Simulation summary

1. monoclinic Ba$_{5}$YC$_{6}$ in C2/m, no. 12, -1.5% uniaxial deformation along [010]: DFT (PBEsol) maximum distance from C to its first-shell neighbors 2.441 Å, ⟨ε$_{⊥}$⟩ 0.644 %
2. triclinic ScInTeS$_{5}$ in P1, no. 1: r2SCAN meta-GGA electron effective mass m* 1.06 m₀
3. B20 MnSi in P213, +1% biaxial strain in the (110) plane: DFT-LDA total magnetic moment per atom 0.38 μ_B/atom [lab value: unstrained MnSi (B20, P213): saturation moment per atom 0.2 μB (spontaneous moment per Mn; helimagnetic in zero field)]
4. orthorhombic CI$_{3}$F in Pnma, no. 62, at a pressure of 1.5 GPa: r2SCAN0 calculated direct band gap 3.599 eV
5. SnInBiTe4, sheet: HSE06 hybrid DFT (remark: doubtful) electron affinity χ 4.78 eV
6. rhombohedral Ag2InBiI6 (silver indium bismuth iodide) in R3, rhombohedral: DFT (PBEsol) Debye temperature Θ$_{D}$ from the average sound velocity 88.42 K
7. AuAlSnSe4 in P1: DFT (PBEsol) reflectance (589 nm) 31.56 %, index of refraction at 589 nm 3.095, Im(ñ) at 589 nm 1.149, index of refraction at 193 nm 1.721, Im(ñ) at 193 nm 2.093
8. trigonal SrCuTeO$_{6}$ in P$\bar{3}$1m, no. 162: BEEF-vdW total magnetic moment per atom 0.05 μ_B/atom
9. tetragonal BaAgAl$_{3}$ in I4mm, no. 107: PET-OMat-S (machine-learned potential) B$_{0}$ 50 GPa
10. V2Re7 in P-3m1, -1.6% biaxial strain in the (0001) plane: DFT (PBEsol) mean atomic volume 14.0 Å³ per atom
11. hexagonal Co$_{5}$Si in P$\bar{6}$2m, no. 189: RPA@PBEsol (remark: doubtful: it includes the strain energy of another functional's geometry) heat of formation -0.09 eV atom⁻¹
12. monoclinic Sr$_{6}$SSe$_{3}$Te$_{2}$ in C2/m, no. 12: SevenNet-l3i5 (machine-learned potential) G$_{Hill}$ 18.26 GPa, Young's modulus (Voigt–Reuss–Hill average) 47.08 GPa, Poisson's ratio from the Hill-averaged bulk and shear moduli 0.289, polycrystalline P-wave velocity 3.734 km s⁻¹, S-wave velocity of the polycrystalline material 2.035 km s⁻¹, Debye temperature Θ$_{D}$ from the average sound velocity 210.8 K
13. tetragonal MnPd$_{2}$PtNi$_{4}$ in P4/mmm, no. 123: MACE-MPA-0 (machine-learned potential) heat of formation -0.06 eV atom⁻¹
14. trigonal Ti$_{2}$TaS$_{2}$Se$_{4}$ in P3m1, no. 156: HSE06+D3(BJ) (remark: doubtful: it includes the strain energy of another functional's geometry) heat of formation -1.15 eV atom⁻¹
15. RhIn3 in P42/mnm, +0.75% biaxial strain in the (110) plane: r2SCAN meta-GGA unit cell dimension a 7.047 Å, length of lattice vector c 7.241 Å, mass density 8.264 g cm⁻³, average nearest-neighbor distance 2.668 Å, d$_{min}$(In–first shell) 2.649 Å, maximum distance from In to its first-shell neighbors 2.791 Å [lab value: unstrained RhIn3 (P42/mnm): a = 6.983, c = 7.111 Å (single crystal, single-crystal XRD)]
16. monoclinic CsCr$_{5}$S$_{8}$ in C2/m, no. 12, at a pressure of 0.5 GPa: PBEsol+DMFT long-time d-shell moment in the paramagnet (maximum over sites) 3.073 μB, largest instantaneous d-shell magnetic moment 3.293 μB
17. CdCN2 in R-3m: vdW-DF-cx calculated direct band gap 2.456 eV
18. In4Al3NAs6 in R3m: PET-OMat-S (machine-learned potential) G$_{Hill}$ 30.56 GPa, Young's modulus (Voigt–Reuss–Hill average) 78.34 GPa, elastic stiffness c11 102.4 GPa, elastic stiffness c12 38.81 GPa, elastic stiffness c13 33.46 GPa, elastic stiffness c33 123.2 GPa
19. VNi5 in Cmmm, +3% uniaxial strain along [001]: DFT (PBEsol) calculated energy gap 0.00 eV
20. tetragonal Zr$_{3}$GeO$_{8}$ in I$\bar{4}$2m, no. 121: HSE12 calculated energy gap 6.27 eV
21. A15 Nb$_{3}$Ge in Pm$\bar{3}$n, no. 223: DFT (PBEsol) mean atomic volume 16.6 Å³ per atom [lab value: volume 17.25 Å³/atom (diffraction)]
22. KCdCrBr6 in P312: CAM-B3LYP calculated energy gap 6.22 eV
23. hexagonal MoWS$_{4}$ in P$\bar{6}$m2, no. 187: rev-vdW-DF2 50th-percentile optical transition energy 4.163 eV
24. tetragonal V$_{6}$Ga$_{2}$C in I4/mmm, no. 139, -0.75% (100) biaxial strain: r2SCAN meta-GGA (remark: doubtful: the cells may differ in a second way, such as a distortion that only some of them made, so their differences needn't come from the stated change) D(E) averaged from about 0.2 eV below to about 0.2 eV above E$_{F}$ 0.712 states/eV per atom, strain energy per atom -1.558 meV per atom, average in-plane stress (tensile positive) 0.702 GPa